Simulation summary

r2SCAN meta-GGA gives ferroelectric NaNO$_{2}$(110) surface (5.9 Å thin film) a CBM depth below vacuum of 3.0 eV.
DFT-LDA predicts that a two-dimensional (2D) nanosheet of InBi$_{2}$SbS$_{2}$Te$_{4}$ (remark: doubtful) has a CBM depth below vacuum of 4.5 eV.
DFT (PBEsol) predicts that the (11-20) surface of Mg2SSe in R-3m (7.5 Å film) has a CBM depth below vacuum of 3.7 eV.
HSE06@PBE gives trigonal PbSbAsO$_{6}$(11$\bar{2}$0) surface in P312 (10.4 Å thin film) a CBM depth below vacuum of 4.4 eV.
DFT (PBEsol) gives rhombohedral Zn$_{3}$Cd$_{2}$S$_{3}$Te$_{2}$(11$\bar{2}$0) surface in R3m (4.1 Å thin film) a CBM depth below vacuum of 3.3 eV.
DFT (PBEsol) gives orthorhombic In$_{3}$PSb$_{2}$(010) surface in Imm2 (13.4 Å thin film) a CBM depth below vacuum of 4.2 eV.
DFT (PBE) gives AlSb(110) surface (8.8 Å thin film) a CBM depth below vacuum of 4.1 eV. As measured, it has an electron affinity of 3.6 eV (single crystal, (110) face, 300 K).
RPBE gives orthorhombic SnGeO$_{4}$(010) surface in Cmmm (13.1 Å thin film) a CBM depth below vacuum of 6.2 eV.
HSE06 hybrid DFT predicts that the (112̄0) face of AuCrS₂ in R3̄m (7.1 Å film) has a CBM depth below vacuum of 4.7 eV.
DFT-LDA gives AlAs(110) surface (6.1 Å thin film) a CBM depth below vacuum of 5.2 eV. In the lab, AlAs (zincblende, F-43m) shows an electron affinity of 3.51 eV (298 K).
DFT (PBEsol) gives rhombohedral GaIn$_{4}$PAs$_{4}$(11$\bar{2}$0) surface in R3m (8.4 Å thin film) a CBM depth below vacuum of 4.0 eV.
revPBE+D3(BJ) gives rhombohedral Al$_{2}$GaIn$_{2}$P$_{5}$(11$\bar{2}$0) surface in R3m (6.0 Å thin film) a CBM depth below vacuum of 4.8 eV.
HSE06@PBE gives the (001) surface of MgO in Fm-3m (12.8 Å film) a CBM depth below vacuum of 1.4 eV. In experiments on MgO (Fm-3m), the electron affinity is 1 eV.
DFT-LDA gives a two-dimensional (2D) nanosheet of Janus SnSSe (3 layers thick) (remark: doubtful) a CBM depth below vacuum of 6.0 eV.
DFT (PBEsol) predicts that rhombohedral Zn$_{3}$HgCdS$_{5}$(11$\bar{2}$0) surface in R3m (5.9 Å thin film) has a CBM depth below vacuum of 4.1 eV.
DFT (PBE) gives the (10-10) surface of wurtzite ZnO in P63mc (11.4 Å film) a CBM depth below vacuum of 4.9 eV. Experiment gives it an electron affinity of 4.6 eV ((10-10) face).
r2SCAN meta-GGA gives hexagonal PbFCl(11$\bar{2}$0) surface in P6$_{3}$/mmc (4.3 Å thin film) a CBM depth below vacuum of 2.7 eV.
DFT (PBE) predicts that orthorhombic VCrO$_{4}$(110) surface in Cmcm (4.6 Å thin film) has a CBM depth below vacuum of 6.2 eV.
HSE06@PBE gives a two-dimensional (2D) nanosheet of rhombohedral Bi$_{2}$S$_{3}$ in R$\bar{3}$m (3 layers thick) a CBM depth below vacuum of 5.1 eV.
MS2 predicts that a two-dimensional (2D) nanosheet of hexagonal In$_{2}$SeS in P6$_{3}$mc (3 layers thick) (remark: doubtful) has a CBM depth below vacuum of 4.4 eV.
DFT (PBE) gives the (100) facet of low cristobalite (SiO$_{2}$) (7.5 Å thin film) a CBM depth below vacuum of 2.0 eV. Measurements on SiO2 (amorphous) find an electron affinity of 0.9 eV (298 K).
HSE06@PBE predicts that a two-dimensional (2D) nanosheet of WSSe (remark: doubtful) has a CBM depth below vacuum of 3.7 eV.
HSE06@PBE gives a two-dimensional (2D) nanosheet of Ga$_{6}$Te$_{3}$Se$_{2}$S (remark: doubtful) a CBM depth below vacuum of 3.8 eV.
PBE0@PBE predicts that orthorhombic ZrGeTe$_{4}$(110) surface in Cmc2$_{1}$ (3.9 Å thin film) has a CBM depth below vacuum of 3.0 eV.
DFT (PBE) gives tetragonal WAlGaO$_{6}$(100) surface in P$\bar{4}$2$_{1}$m (6.9 Å thin film) a CBM depth below vacuum of 5.7 eV.
revPBE+D3(BJ) gives a two-dimensional (2D) nanosheet of rhombohedral SbAsI$_{6}$ in R3 (2 layers thick) (remark: doubtful) a CBM depth below vacuum of 3.8 eV.
DFT (PBEsol) predicts that trigonal Be$_{2}$MgAs$_{2}$(11$\bar{2}$0) surface in P$\bar{3}$m1 (3.8 Å thin film) has a CBM depth below vacuum of 3.6 eV.
DFT (PBE) predicts that monoclinic Al$_{2}$Sc$_{3}$N$_{5}$(100) surface in C2/m (3.5 Å thin film) has a CBM depth below vacuum of 3.9 eV.
HSE06@PBE gives a sheet of Ga2SeS in P-3m1 (1 layer) (remark: doubtful) a CBM depth below vacuum of 3.5 eV.
PBE+D3(BJ) gives a sheet of Sb2Se2Te in R3m (1 layer) (remark: doubtful) a CBM depth below vacuum of 4.7 eV.
WC predicts that a (100)-oriented film of Y$_{2}$O$_{3}$ (approximately 11 Å thick, with S on the outermost O sites) has a CBM depth below vacuum of 3.1 eV.
DFT (PBEsol) predicts that a (001)-oriented film of TiZrO$_{4}$ (film thickness ca. 8 Å, Miller indices {001} in the underlying tetragonal lattice, Se substitution at the outermost O positions) has a CBM depth below vacuum of 5.2 eV.